Simulation summary

With PET-OMat-S (machine-learned potential), we obtain for La₂MgCd (space group No. 123) (remark: without LO-TO splitting) a highest-frequency Γ mode without LO–TO splitting of 192 cm^-1.

With r²SCAN, we obtain for IrRu₃ (space group No. 221) an intrinsic resistivity at 300 K of 7.8 micro-ohm cm.

Calculations on CaCu₃B (space group No. 187) with HSE06 (remark: doubtful: it includes the strain energy of another functional's geometry) yield an E_form of 0.25 eV atom⁻¹.

Calculations on Tl2O6BrCl (space group R3m) with HSE06 yield a calculated VBM–CBM gap of 5.43 eV.

Calculations on palmierite-type Ba₃Nb₂O₈ ((0001) plane strained biaxially by -1.6%) with HSE06+BSE yield an EB of the lowest-lying direct exciton of 1.238 eV, a spectral position of the lowest-energy bright exciton of 5.125 eV and an index of refraction at 589 nm (excitons included) of 2.006.

With PBEsol, we obtain for HfNb₂MoO₆ (space group No. 146) (remark: doubtful: two programs disagree under PBEsol) a net spin moment of 0.20 μ_B/atom.

Calculations on Ag₅Sn (space group No. 189) with HSEsol yield a calculated VBM–CBM gap of 0.00 eV.

Calculations on KLaIn₂I₆ (space group No. 146) with PBEsol+D3(BJ) yield a calculated VBM–CBM gap of 2.30 eV.

With PET-OMat-S (machine-learned potential), we obtain for Ni₆GaAs (space group No. 123) a cell volume per atom of 11.4 Å^3/atom.

Calculations on PdGa (space group No. 221) with r2SCAN+rVV10 yield an average DOS within approximately ±0.2 eV of the Fermi level of 0.332 states/eV per atom and an average band velocity magnitude at EF of 9.130 10⁵ m/s.

Calculations on Cu4SnPbS6 (space group Cm) with r²SCAN (remark: without LO-TO splitting) yield a highest-frequency Γ mode without LO–TO splitting of 326 cm^-1.

With r2SCAN+rVV10, we obtain for TiSnTe₄ (space group No. 156) an average DOS within approximately ±0.2 eV of the Fermi level of 0.426 states/eV per atom.

Calculations on BaCa₄Mg (space group No. 123) with PBEsol yield a cell volume per atom of 40.2 Å^3/atom.

Calculations on Ag₂In (space group No. 71) with PBEsol yield a cell volume per atom of 18.4 Å^3/atom.

With MACE-MPA-0 (machine-learned potential), we obtain for Ta6BSi2 (space group P-62m) a cell volume per atom of 15.0 Å^3/atom.

With MACE-MPA-0 (machine-learned potential), we obtain for ScGa₃Al₂ (space group No. 164) (remark: doubtful: it relaxed to a cell whose proportions differ from the given one's by over 8%) a wavenumber of the lowest-lying optical phonon at the Brillouin zone centre (negative if imaginary) of 72.65 cm^-1.

Calculations on CoSb2-type iridium pernitride (uniaxial strain ∥ [100]: +1.5%, transverse dimensions constant) with B3LYP+SOC (remark: without LO-TO splitting) yield a highest-frequency Γ mode without LO–TO splitting of 882 cm^-1.

With ωB97X, we obtain for InGa₅Sb₆ (space group No. 157) a calculated smallest valence-to-conduction band gap at the same k-point of 4.471 eV.

With SevenNet-0 (machine-learned potential), we obtain for Ga₂NP (space group No. 160) a wavenumber of the lowest-lying optical phonon at the Brillouin zone centre (negative if imaginary) of 58.70 cm^-1.

Calculations on CsS (space group P-6m2) with PBEsol yield a cell volume per atom of 37.4 Å^3/atom. When CsS (Immm) is measured, the volume is 43.97 Å³/atom (diffraction).

Calculations on zircon-type yttrium orthovanadate (uniaxial strain ∥ [001]: +1.5%, transverse dimensions constant) with HSE06 yield a calculated smallest valence-to-conduction band gap at the same k-point of 4.386 eV. Experiment gives unstrained YVO4 (I41/amd) a band gap of 3.8 eV.

With HSEsol, we obtain for PtRh₃ (space group No. 65) an average DOS within approximately ±0.2 eV of the Fermi level of 0.929 states/eV per atom and an average band velocity magnitude at EF of 6.097 10⁵ m/s.

Calculations on Pb₂SSe (space group No. 166) with PBEsol yield a wavenumber of the lowest-lying optical phonon at the Brillouin zone centre (negative if imaginary) of 54.45 cm^-1, a mean phonon thermal conductivity κph at a temperature of 300 K of 1.762 W/(m K) and a lattice thermal conductivity κ⊥ (normal to c) at 300 K of 1.693 W/(m K).

Calculations on Ga4AlBAs6 (space group P3m1) with r²SCAN yield an E_form of -0.32 eV atom⁻¹.